crystal	symmetry	case	functional	remark	result	measured
In2Si2O7	C2/m	(110) surface, 5.2 Å film	PBE+D3	doubtful: it includes the strain energy of another functional's geometry	surface energy per unit area 1.16 J m-2	-
Cd2HgZnS4	P3m1	-	DFT-PBEsol	-	compression modulus 63 GPa	-
HfWO4	Pmmm	-	DFT-PBE	doubtful: it includes the strain energy of another functional's geometry	ΔEf -2.53 eV per atom	-
TlSe-type thallium monosulfide	-	-	DFT (r2SCAN)	-	a-axis lattice constant 7.877 Å; unit-cell edge length c 6.900 Å	a = 7.77, c = 6.79 Å
Ga5P2As3	Cm	aluminum on the gallium site (site 1 of 5), 1/15 substitution	PBE0@PBE	-	computed widest DOS gap near the Fermi level EF 2.518 eV; computed HOMO-LUMO gap 2.518 eV	undoped GaAs0.6P0.4 (alloy, F-43m): band gap 1.91 eV (300 K)
CuAu-ordered Ga2PAs	-	neutral native phosphorus interstitial, supercell size: 32 atoms	DFT-PBEsol	-	maximum displacement of a host atom from its unrelaxed position 1.093 Å	-
Ge2MoSiO6	-	sheet	DFT-PBEsol	-	computed bandgap 0.00 eV	-
GdYSb2	R-3m	zirconium on the gadolinium site, 1/7 substitution	DFT-PBE	doubtful	near-Fermi-level density of states (DOS, window half-width ≈ 0.4 eV) 0.387 states/eV per atom; spin polarization ratio near the Fermi energy -53.22 %	-
TaNb3Ru4	Cmmm	(010) surface, 11.9 Å film	DFT-PBEsol	-	computed bandgap 0.00 eV	-
Cd2ZnTe3	P3m1	-	DFT-PBE	-	a-axis lattice constant 4.576 Å; unit-cell edge length c 11.26 Å; crystallographic density Dx 5.472 g cm⁻³; mean distance to the closest neighbouring atom 2.772 Å; min. internuclear distance 2.679 Å	-
Mg2CdSe2S	Cmc21	-	DFT (r2SCAN)	-	average volume per atom 25.8 Å³/atom	-
α-Ti	P63/mmc	(0001) surface, 7.0 Å film	DFT-PBEsol	-	surface energy per unit area 2.21 J m-2	Ti (P63/mmc): mean surface energy 1.7 J/m²
Ti2CN(10-10) surface	R-3m	film thickness 5.2 Å	optB86b-vdW	-	near-Fermi-level density of states (DOS, window half-width ≈ 0.2 eV) 0.673 states/eV per atom	-
HfTaZr2Fe8	P3m1	-	DFT-PBEsol	-	average volume per atom 13.4 Å³/atom	-
Sn2AsP	P4/mmm	-	DFT-PBEsol	-	average volume per atom 22.2 Å³/atom	-
Ga4Se3S	P3m1	Si substituting for Ga (site 3 of 4), 1 in 16	DFT (LDA)	doubtful: it includes the strain energy of another functional's geometry	ΔE_sub 1.60 eV	-
KBe2BO3F2	R32	chlorine on the fluorine site, 1/8 substitution	HSE06@PBE	-	computed widest DOS gap near the Fermi level EF 7.343 eV; computed HOMO-LUMO gap 7.343 eV	undoped KBe2BO3F2 (R32): optical gap 9.7 eV (7 K, lowest)
beta-BaZn2As2	I4/mmm	-	DFT-PBEsol	-	average volume per atom 22.2 Å³/atom	BaZn2As2 (Pnma): volume 23.19 Å³/atom (diffraction)
CsKPdF6	F-43m	-	HSE06@PBE	-	computed bandgap 4.48 eV	-
RuCoAl4	R-3m	-	LDA (VWN)	-	near-Fermi-level density of states (DOS, window half-width ≈ 0.4 eV) 0.520 states/eV per atom	-
MgFeF4(100) surface	Cmmm	film thickness 13.3 Å	DFT-PBEsol	-	magnetization M 0.67 μ_B/atom	-
GeBi2Se2Te2	R3m	-	rev-vdW-DF2	-	ΔEf -0.26 eV per atom	-
CoPdNi(11-20) surface	P3m1	film thickness 7.8 Å	EAM (force field)	-	surface energy per unit area 1.86 J m-2	-
SnPbSeTe	P4/nmm	neutral Pb-on-Te antisite, 32-atom cell, from the pure elements	rev-vdW-DF2	doubtful	defect formation enthalpy ΔHf 1.52 eV	-